Simulation summary

Calculations on GdZr6NbO16 (gadolinium zirconium niobium oxide) in P1 with r²SCAN yield a decomposition energy ΔEd (compound minus competing phases) of 34 meV/atom and an E_coh of 7.38 eV atom⁻¹.
With r²SCAN+U, we obtain for Mg3CdV4F16 (magnesium cadmium vanadium fluoride) in Imm2 a mass per unit volume of 3.92 g/cc and a decomposition energy ΔEd (compound minus competing phases) of 21 meV/atom.
With r²SCAN, we obtain for Hf2SiN4 in Fd-3m a modulus of rigidity of 158 GPa and a Young's modulus of elasticity of 392 GPa.
With HSE, we obtain for Gd8Ta7WO32 (gadolinium tantalum tungsten oxide) in C2 a theoretical band gap of 2.08 eV.
With r²SCAN, we obtain for Ba3Sc2H6O3 in R-3c a mass per unit volume of 4.55 g/cc, a decomposition energy ΔEd (compound minus competing phases) of 125 meV/atom and an E_coh of 4.28 eV atom⁻¹.
With HSE, we obtain for LiTbP4O12 in C2/c (remark: 4f levels left out) a theoretical minimum direct band gap of 8.13 eV.
With r²SCAN, we obtain for MnB in Cmcm a maximum magnetic moment on an individual atom of 2.16 μB, a magnetisation μ0M of 1.46 T, an absolute DOS spin polarization at EF of 8 % and an energetic preference for ferromagnetism over the lowest-lying alternative ordering of 5 meV per magnetic atom. As measured, it has a saturation moment per atom of 0.77 μB (10 K, vibrating-sample magnetometry).
Calculations on Cs2Zr27Bi18N18 (cesium zirconium bismuth nitride) in P-6m2 with r²SCAN yield a K0 of 44 GPa.
Calculations on SrSiF6 in R-3 with r²SCAN yield an E_form of -3.82 eV atom⁻¹.
Calculations on Sr4NiO6 (strontium nickel oxide) in R-3c with r²SCAN yield a K0 of 102 GPa.
Calculations on DyBO3 in C2/c with r²SCAN yield a modulus of rigidity of 106 GPa and a Young's modulus of elasticity of 266 GPa.
Calculations on the (530) surface plane of intermetallic LaCo2Al3 in Cmcm with r²SCAN yield a surface energy of 1.66 J/m^2.
Calculations on Rb5Gd2Sc3O10 (rubidium gadolinium scandium oxide) in Cmcm with r²SCAN+U, at the ground state's structure yield an estimated energy separation from the Ce³⁺ 5d state to the conduction band minimum of 0.29 eV.
With r²SCAN, we obtain for intermetallic RhPd3ZnIn3 in R-3m a net spin moment of 0.00 μ_B/atom.
With r²SCAN, we obtain for the (110) surface plane of Li3Zn4NbS8 (lithium zinc niobium sulfide) in P2 (remark: may be polar) a surface energy of 0.77 J/m^2.
Calculations on a neutral La-site vacancy (V_La) in La2IrSi3 (lanthanum iridium silicide) in P6/mmm with r²SCAN+rVV10 yield a vacancy-induced change in total magnetic moment of 0.00 μB.